crystal; symmetry; system; theory; cell volume per atom [Å3/atom]; lab value
Co3AlNi2; P3m1; -; r2SCAN+rVV10; 11.0; -
V2In; I4/mmm; -; OFR2; 15.6; -
Hf3Zr5S4; Cm; -; r2SCAN; 19.9; -
GaSeCl; P2_1/m; -; LDA; 24.3; -
TaV2N; C2/m; -; PBEsol; 12.1; -
full-Heusler LiIrGa2; -; -; AM05; 13.5; volume = 13.53 Å³/atom (diffraction)
SnPbGe3Si3; Pm; -; SevenNet-0 (machine-learned potential); 26.0; -
Ba3AlO4F; I4/mcm; -; r2SCAN; 16.7; -
LuNbO4; Cmc2_1; -; r2SCAN+rVV10; 12.8; -
Ba3ZnO; Pm-3m; -; LDA; 30.2; -
GaAlB2P4; Amm2; -1% biaxial strain in the (001) plane; PET-MAD-S 1.6 (machine-learned potential); 15.5; -
Mg5ZnO6; R32; -1% biaxial strain in the (0001) plane; r2SCAN; 10.9; -